Calculated properties

Ge1 Si1 in P3m1, no. 156, -0.8% isotropic strain within the (0001) plane / PBEsol / strain energy per atom: 1.760 meV atom⁻¹ / half-trace of the in-plane stress tensor (compression negative): -1.633 GPa
C4 Si3 Sn1 in P3m1, no. 156, +0.75% isotropic strain within the (0001) plane / PBE / length of lattice vector a: 3.241 Å / c-axis length: 10.60 Å / crystal density: 4.325 g/cm³ / mean NN distance: 1.921 Å / shortest Si–X distance (X in the first shell): 1.862 Å / d_max from Si to its first coordination shell: 1.969 Å
Al2 Cu1 in I4/mmm, no. 139, -1% strain applied along the [100] axis / PET-MAD-S 1.6 (machine-learned potential) / cell volume per atom: 14.1 Å³/atom [experiment: unstrained Al2 Cu1 (I4/mcm): volume = 14.96 Å³/atom (diffraction)]
WS2, sheet, +2% biaxial strain in its plane / r2SCAN / VBM depth below vacuum: 5.77 eV
α-Sc, (101̄0) in-plane biaxial strain of +2.25%, no out-of-plane cell relaxation / r2SCAN / DOS near EF (about ±0.2 eV): 2.044 states/eV per atom / avg. Fermi velocity vF: 2.237 10⁵ m/s / strain energy per atom: 9.969 meV atom⁻¹ / half-trace of the in-plane stress tensor (compression negative): 2.629 GPa
Ge in Cmcm, no. 63 / PET-OMat-S (machine-learned potential) / G_VRH: 34.20 GPa / isotropic Young's modulus in the Voigt–Reuss–Hill (VRH) scheme: 82.66 GPa / Poisson's ratio (Voigt–Reuss–Hill average): 0.209 / empirical Vickers hardness estimate: 5.164 GPa / polycrystalline longitudinal sound velocity: 4.462 km s⁻¹ / isotropic aggregate VS: 2.708 km s⁻¹ [experiment: Ge (Fd-3m): shear modulus = 56.4 GPa (treated as isotropic solid), microindentation hardness = 7.8 GPa, longitudinal speed of sound = 5.41 km/s, transverse speed of sound = 3.1 km/s (293 K); Ge (cubic, Fd-3m): Young's modulus = 130.3 GPa (298 K); Ge (diamond, Fd-3m): Poisson's ratio = 0.26 (300 K)]
Al1 Ga3 N4 in P4̄3m, no. 215, +1% [111] uniaxial strain, lateral dimensions fixed / HSE06@PBE / calculated min. direct gap: 3.543 eV [experiment: Al1 Ga3 N4 (alloy, P63mc): band gap = 3.95 eV (film, 106 nm, 300 K, spectroscopic ellipsometry)]
B2 TiRu, under 2 GPa / PBE / DOS near EF (about ±0.2 eV): 0.267 states/eV per atom / avg. Fermi velocity vF: 6.632 10⁵ m/s